Simulation summary

CaNiGe2 (space group Cmcm) was studied in SOGGA, where its N(E) within ~0.2 eV of E_F equals 0.432 states/eV per atom.

Within r²SCAN, intermetallic CrRh3 (space group No. 221) is found to have a theoretical E_gap of 0.00 eV.

Experimentally, FeCo2Ga (Fm-3m) has a volume of 11.80 Å³/atom (diffraction). Within HSE, FeCo2Ga (space group Fm-3m) is found to have a V/N of 12.0 Å3/atom.

Within r²SCAN, strontium potassium fluoride (SrK6F8) (space group No. 148) is found to have a V/N of 18.6 Å3/atom.